First-principles data

CsLuCl4 (R-3m) / HSE06@PBE / calculated smallest direct gap 6.532 eV
VTaAs2Br2, two-dimensional crystal, both in-plane lattice constants changed by +1% / PBEsol (remark: doubtful) / work function 3.98 eV
tetragonal ordered AlP0.6As0.4 (I-4m2, #119) / PBE (remark: doubtful) / mean electron effective mass 0.34 m_e
B20 ruthenium monosilicide / WC / calculated smallest direct gap 0.325 eV; vs measured: band gap = 0.31 eV (activated resistivity)
orthorhombic ordered AlP0.5As0.5 (Ima2, #46) / PET-MAD-S 1.6 (machine-learned potential) / shear modulus (Hill average) 43.39 GPa / Young's modulus (Hill average) 108.6 GPa / highest zone-centre vibration of the computed cell 409.7 cm⁻¹ / energy relative to the R3m order -0.857 meV/atom
rhombohedral ordered Al0.5In0.5N (R-3m, #166), uniaxially strained by +2.25% along [0001], zero transverse strain / HSE06@PBE / calculated band gap 2.95 eV; vs measured: Al0.5In0.5N (alloy, wurtzite, P63mc): optical gap = 2.56 eV (film, sputtered on sapphire, degenerate n-type 10^20-10^21 cm-3, Burstein-Moss shifted)
NiFe (Fmmm), -2% uniaxial strain along [100] / PBEsol / longest distance from Fe to its first shell of neighbours 2.646 Å / mean transverse strain 0.608 %
monoclinic SiHfCN (Cm, #8) / PET-MAD-S 1.6 (machine-learned potential) / volume 11.1 Å³/atom